Computed values

Compound, Symmetry, Case, Functional, Remark, Result, experimental value
Zn3In2Se6, R3, (10-11) surface, r2SCAN meta-GGA, may be polar, γ_surf 0.50 J m-2, -
Ge₂TeSe, "R3m, #160", "temperature: 900, bands: hse06, doping: 19", "Boltzmann transport with scattering in proportion to the density of states (r²SCAN's bands fitted to HSE06's, with spin-orbit coupling)", -, Seebeck coefficient at 900 K and an electron concentration of 10¹⁹ cm⁻³ (scattering rate proportional to the DOS) -305 uV/K; Seebeck coefficient α at n_h = 10¹⁹ cm⁻³ and T = 900 K with relaxation time τ ∝ 1/DOS 312 uV/K, -
ZnBeTe₂, "P4̄m2, #115", temperature: 300, Boltzmann equation in the hybrid HSE06, -, "orientationally averaged κ_ph at T = 300 K from the BTE with HSE06 force constants 20.39 W m⁻¹ K⁻¹; lowest directional lattice thermal conductivity at 300 K from the Boltzmann transport equation with HSE06 17.96 W m⁻¹ K⁻¹; ratio of maximum to minimum directional lattice thermal conductivity at 300 K from the Boltzmann transport equation with HSE06 1.20; average phonon linewidth-to-frequency ratio at 300 K from the Boltzmann transport equation with HSE06 0.50 %; relative coherence contribution to the lattice thermal conductivity at 300 K (BTE, HSE06) 0.20 %", -
Hf3Nb2Ga3, P63/mcm, -, r2SCAN meta-GGA, -, K_0 147 GPa, -
MgV2(AsO4)2F2, P1, -, r²SCAN+U, -, max. atomic moment 1.50 μB; magnetic polarization J 0.00 T; ferromagnetic stabilization energy relative to the lowest competing magnetic order -2 meV per magnetic atom, -
(121)-oriented theta-triiron carbide surface, -, -, r2SCAN meta-GGA, -, γ_surf 2.19 J m-2, -
La2ZnNiO6, R-3, -, r²SCAN+U, -, calculated E_gap 1.26 eV, -
Ta₆W₅Ru, "Immm, #71", -, r²SCAN+rVV10, -, calculated E_gap 0.00 eV, -
(101̄2)-oriented α-manganese monoarsenide surface, -, -, r2SCAN meta-GGA, -, workfunction 4.45 eV, -
BaPtGe₃, "I4mm, #107", -, r2SCAN meta-GGA, -, volume per atom 21.7 A^3/atom, "volume 21.31 Å³/atom (293 K, diffraction)"
La₃CoZn, "C2/m, #12", -, GGA-PBEsol, -, minimum eigenvalue of the electron-phonon resistivity tensor ρ_e-ph at 300 K 109.02 μΩ-cm; ratio of the largest to the smallest principal resistivity 1.55; electron-phonon resistivity at 77 K in the Ziman approximation 30.18 μΩ-cm; temperature coefficient of the phonon-limited resistivity at 300 K 0.341 % per K; τ_Drude(300 K) 6.0 fs; ħω_p (PBEsol) 2.44 eV, -
ZnBeSi2N4, I-4, "temperature: 300, mass of: Zn, mass: 27.0", "Boltzmann equation in r²SCAN, with Zn's mass set to 27", -, "relative coherence contribution to the lattice thermal conductivity at 300 K (BTE, r2SCAN, one element's mass changed) 0.16 %; r2SCAN BTE 4ph share of heat-carrying phonon scattering at T = 300 K with mass substitution on one element 1.9 %; phonon mean free path at 50% cumulative lattice thermal conductivity at 300 K (BTE, r2SCAN, one element's mass changed) 192.0 nm; r2SCAN phonon thermal conductivity in the a direction at 300 K from Boltzmann transport theory with one element's mass artificially altered 73.24 W m⁻¹ K⁻¹; κ_l,b (300 K, BTE, r2SCAN, mass substitution on one element) 73.24 W m⁻¹ K⁻¹; lattice thermal conductivity along the c axis at 300 K (BTE, r2SCAN, one element's mass modified) 90.41 W m⁻¹ K⁻¹", -
SrMnSb₂, "P4/nmm, #129", -, r²SCAN+DMFT at 600 K with a fixed double counting, "with mostly assumed scattering, and sensitive to the k-mesh", DMFT power factor in the paramagnetic state at 600 K 3.8 μW/(cm K²), -
CdAlSbTe, R3m, -, QSGW, -, E_g^dir (QSGW) 2.14 eV, -
actinium phosphide, "Fm3̄m, #225", "temperature: 300, mass of: P, mass: 74.9", "Boltzmann equation in PET-OMat, on a structure that the potential relaxed and DFT didn't, with P's mass set to 74.9", -, "average κ_L at 300 K (MLIP, BTE, one element's mass modified) 9.39 W m⁻¹ K⁻¹; lattice thermal conductivity along the most conductive direction at 300 K from the Boltzmann transport equation (machine-learned potential, atomic mass of one element changed) 9.39 W m⁻¹ K⁻¹; lattice thermal conductivity along the least conductive direction at 300 K (BTE, machine-learned potential, atomic mass of one element changed) 9.39 W m⁻¹ K⁻¹; κ_L,max/κ_L,min at 300 K with the mass of one element altered (MLIP, BTE) 1.00; isotopically pure κ_lat at 300 K (orientational average, phonon BTE, machine-learned force field, mass substitution on one element) 9.39 W m⁻¹ K⁻¹; average phonon linewidth-to-frequency ratio at 300 K from the Boltzmann transport equation using a machine-learned potential with the mass of one element altered 1.00 %", -
MnCo₅, "P6̄2m, #189", -, r2SCAN meta-GGA, -, max. atomic moment 3.39 μB; magnetic polarization J 2.16 T; magnitude of the spin polarisation P at the Fermi energy 60 %; ferromagnetic stabilization energy relative to the lowest competing magnetic order 35 meV per magnetic atom, -
fergusonite gadolinium orthoniobate, -, -, Boltzmann equation in the hybrid HSE06, without scattering by spins, ratio of maximum to minimum directional lattice thermal conductivity at 300 K from the Boltzmann transport equation with HSE06 1.38; lowest directional lattice thermal conductivity at 300 K from the Boltzmann transport equation with HSE06 3.49 W m⁻¹ K⁻¹; average lattice thermal conductivity at 300 K (HSE06) 4.24 W m⁻¹ K⁻¹, -
CuBCl₄, "P4̄2c, #112", -, r²SCAN+rVV10, -, mean refractive index change per unit pressure 27.26 10⁻³ per GPa; max. stress optical coefficient (SOC) 28.29 per TPa; highest AO figure of merit for longitudinal acoustic waves 18.65 10⁻¹⁵ s³/kg; maximum Brillouin figure of merit n⁷p²/(ρv) 382 10⁻⁹ m² s/kg, -
MnFe₂Cl₈, "C2/m, #12", -, r²SCAN+U+rVV10, -, K_0 21 GPa, -
(110)-oriented La₅Ni₂Al₃ surface, "Cmcm, #63", without spin polarization, r2SCAN meta-GGA, -, workfunction 2.53 eV, -
Na₂N₂F, "R3̄m, #166", -, r2SCAN meta-GGA, -, net spin moment 0.00 μ_B/atom, -
Mg₂HgS₃, "Fdd2, #43", -, r2SCAN meta-GGA, -, high-frequency dielectric constant ε_∞ (r2SCAN) 4.86, -
Sc₄Al₂O, "I4/mmm, #139", -, r2SCAN meta-GGA, -, net spin moment 0.00 μ_B/atom, -
Sc₆Al₂C, "Fm3̄m, #225", -, r2SCAN meta-GGA, -, net spin moment 0.00 μ_B/atom, -